{"compound": "ordered Zr2.5Ti0.5Sn", "space_group": "I4/mmm", "system": "+3% shear strain between [001] and [110]", "method": "LAK", "D(E) averaged from about 0.2 eV below to about 0.2 eV above E_F [states/eV per atom]": 1.064, "E_strain [meV/atom]": 5.150, "stress in shear [GPa]": 2.418}
{"compound": "Pt2CuGa2", "space_group": "P-3m1", "method": "DFT (r2SCAN)", "D(E) averaged from about 0.2 eV below to about 0.2 eV above E_F [states/eV per atom]": 0.357}
{"compound": "V2Ru3Zn", "space_group": "P4/mmm", "method": "HSE12", "remark": "doubtful: the k-mesh, or the interpolation on it, may be too coarse", "D(E) averaged from about 0.2 eV below to about 0.2 eV above E_F [states/eV per atom]": 0.304}
{"compound": "Mn3Cu", "space_group": "Pm-3m", "system": "on the lattice of Mn3Pt", "method": "hybrid DFT (HSE06)", "D(E) averaged from about 0.2 eV below to about 0.2 eV above E_F [states/eV per atom]": 0.233, "degree of spin polarisation around E_F [%]": -34.01, "largest local magnetic moment (spin contribution) [Bohr magnetons]": 3.919}
{"compound": "zirconium nitride", "space_group": "P-62m", "method": "DFT (r2SCAN)", "D(E) averaged from about 0.2 eV below to about 0.2 eV above E_F [states/eV per atom]": 0.666}
{"compound": "P4Se3", "space_group": "R-3m", "method": "rVV10", "D(E) averaged from about 0.2 eV below to about 0.2 eV above E_F [states/eV per atom]": 0.081}
{"compound": "AgLaPtAu", "space_group": "R3m", "method": "DFT (LDA)", "D(E) averaged from about 0.2 eV below to about 0.2 eV above E_F [states/eV per atom]": 0.352, "average Fermi velocity [10⁵ m/s]": 6.179}
{"compound": "CrB-type vanadium monoboride", "system": "-2.4% uniaxial strain along [010], other dimensions held", "method": "DFT (r2SCAN)", "D(E) averaged from about 0.2 eV below to about 0.2 eV above E_F [states/eV per atom]": 0.275, "average Fermi velocity [10⁵ m/s]": 4.095, "E_strain [meV/atom]": 11.63, "applied uniaxial stress (σ > 0 for tension) [GPa]": -17.87}
{"compound": "Ti3Ir2CuGa2Al", "space_group": "Amm2", "method": "DFT (PBEsol)", "D(E) averaged from about 0.2 eV below to about 0.2 eV above E_F [states/eV per atom]": 0.440, "arithmetic mean of the Voigt and Reuss shear moduli [GPa]": 92.45, "Young's modulus (Voigt–Reuss–Hill average) [GPa]": 236.8, "ν (Hill average)": 0.281, "longitudinal acoustic velocity (polycrystalline average) [km s⁻¹]": 5.612, "speed of sound (shear waves, polycrystal) [km s⁻¹]": 3.098}
{"compound": "HgPbSn2Te4", "space_group": "P2/m", "method": "BLYP", "remark": "doubtful", "D(E) averaged from about 0.2 eV below to about 0.2 eV above E_F [states/eV per atom]": 0.339}
{"compound": "Pb2GeSi7", "space_group": "R3m", "system": "on the lattice of Sn2GeSi7", "method": "DFT (PBEsol)", "D(E) averaged from about 0.2 eV below to about 0.2 eV above E_F [states/eV per atom]": 0.133}
{"compound": "CoAuIn3", "space_group": "P3m1", "method": "MS2", "D(E) averaged from about 0.2 eV below to about 0.2 eV above E_F [states/eV per atom]": 0.332}
{"compound": "W8Hg", "space_group": "I4/mmm", "system": "+2.4% uniaxial strain along [001]", "method": "SG4", "D(E) averaged from about 0.2 eV below to about 0.2 eV above E_F [states/eV per atom]": 0.758, "E_strain [meV/atom]": 8.657, "applied uniaxial stress (σ > 0 for tension) [GPa]": 7.114}
{"compound": "LaHf2Ni", "space_group": "P4/mmm", "method": "hybrid DFT (HSE06)", "D(E) averaged from about 0.2 eV below to about 0.2 eV above E_F [states/eV per atom]": 0.806}
{"compound": "Ni2SnSb", "space_group": "P-6m2", "system": "+1.2% biaxial strain in the (0001) plane", "method": "DFT (PBEsol)", "D(E) averaged from about 0.2 eV below to about 0.2 eV above E_F [states/eV per atom]": 0.494, "average Fermi velocity [10⁵ m/s]": 6.596, "Drude plasma energy ħω_p averaged over directions [eV]": 6.312, "free-carrier plasma energy in the ab plane [eV]": 6.998, "c-axis unscreened plasma energy [eV]": 4.645, "bulk resistivity × MFP, directional mean [10⁻¹⁶ Ω m²]": 9.575}
{"compound": "EuCa2Zn2", "space_group": "Cmmm", "method": "PBEsol+U", "D(E) averaged from about 0.2 eV below to about 0.2 eV above E_F [states/eV per atom]": 0.890, "degree of spin polarisation around E_F [%]": -1.25, "largest local magnetic moment (spin contribution) [Bohr magnetons]": 6.817}
{"compound": "YPt2Ag", "space_group": "I4/mmm", "method": "r²SCAN+SOC", "D(E) averaged from about 0.2 eV below to about 0.2 eV above E_F [states/eV per atom]": 0.298, "average Fermi velocity [10⁵ m/s]": 6.655}
{"compound": "TiWC", "space_group": "P31m", "method": "hybrid DFT (HSE06)", "D(E) averaged from about 0.2 eV below to about 0.2 eV above E_F [states/eV per atom]": 0.298}
{"compound": "Y5RuAl4", "space_group": "P4/mmm", "method": "DFT (PBEsol)", "D(E) averaged from about 0.2 eV below to about 0.2 eV above E_F [states/eV per atom]": 0.353, "arithmetic mean of the Voigt and Reuss shear moduli [GPa]": 43.93, "Young's modulus (Voigt–Reuss–Hill average) [GPa]": 110.7, "single-crystal elastic constant C11 [GPa]": 120.7, "single-crystal elastic constant C12 [GPa]": 56.53, "single-crystal elastic constant C13 [GPa]": 62.04}
{"compound": "C49-titanium disilicide", "method": "r²SCAN+SOC", "D(E) averaged from about 0.2 eV below to about 0.2 eV above E_F [states/eV per atom]": 0.245}
{"compound": "A15 niobium-germanium", "space_group": "Pm-3n", "system": "-1.5% uniaxial strain along [001]", "method": "hybrid DFT (HSE06)", "D(E) averaged from about 0.2 eV below to about 0.2 eV above E_F [states/eV per atom]": 0.889}
{"compound": "Y3Ga", "space_group": "Pm-3m", "method": "hybrid DFT (HSE06)", "D(E) averaged from about 0.2 eV below to about 0.2 eV above E_F [states/eV per atom]": 0.969, "average Fermi velocity [10⁵ m/s]": 3.646}
{"compound": "V3S2", "space_group": "I4/mmm", "method": "hybrid DFT (HSE06)", "D(E) averaged from about 0.2 eV below to about 0.2 eV above E_F [states/eV per atom]": 0.536}
{"compound": "Au3ZnAl2", "space_group": "P4/mmm", "method": "GAM", "D(E) averaged from about 0.2 eV below to about 0.2 eV above E_F [states/eV per atom]": 0.286}
{"compound": "Mn3Pt", "space_group": "Pm-3m", "system": "+3% biaxial strain in the (110) plane", "method": "DFT (r2SCAN)", "D(E) averaged from about 0.2 eV below to about 0.2 eV above E_F [states/eV per atom]": 0.634, "average Fermi velocity [10⁵ m/s]": 3.852, "degree of spin polarisation around E_F [%]": -40.92, "largest local magnetic moment (spin contribution) [Bohr magnetons]": 3.704, "experimental value": "Mn3Pt (Pm-3m): ordered moment 3 μB (for Mn, give or take 0.3, at 77 K, by neutron diffraction, on a powder)"}
{"compound": "TiNi5P", "space_group": "P4/mmm", "method": "DFT (r2SCAN)", "D(E) averaged from about 0.2 eV below to about 0.2 eV above E_F [states/eV per atom]": 0.498}
{"compound": "Ag3HF2", "space_group": "P-3m1", "method": "rev-vdW-DF2", "D(E) averaged from about 0.2 eV below to about 0.2 eV above E_F [states/eV per atom]": 0.093}
{"compound": "Zr5WC3", "space_group": "P3m1", "method": "DFT (r2SCAN)", "remark": "doubtful", "D(E) averaged from about 0.2 eV below to about 0.2 eV above E_F [states/eV per atom]": 0.727}
{"compound": "Cr2O", "space_group": "P-3m1", "system": "on the lattice of V2O", "method": "r²SCAN+SOC", "D(E) averaged from about 0.2 eV below to about 0.2 eV above E_F [states/eV per atom]": 0.741, "largest local magnetic moment (spin contribution) [Bohr magnetons]": 2.141, "maximum on-site orbital magnetic moment (absolute value) [Bohr magnetons]": 0.023}
{"compound": "Zr2CO", "space_group": "R-3m", "system": "-1% uniaxial strain along [0001]", "method": "AM05", "D(E) averaged from about 0.2 eV below to about 0.2 eV above E_F [states/eV per atom]": 0.292, "average Fermi velocity [10⁵ m/s]": 6.989, "E_strain [meV/atom]": 1.039, "applied uniaxial stress (σ > 0 for tension) [GPa]": -2.475}
{"compound": "AgAl3", "space_group": "P2/c", "method": "LAK", "D(E) averaged from about 0.2 eV below to about 0.2 eV above E_F [states/eV per atom]": 0.319}
{"compound": "Nb3Mo5", "space_group": "Cmmm", "method": "r²SCAN+SOC", "D(E) averaged from about 0.2 eV below to about 0.2 eV above E_F [states/eV per atom]": 0.524}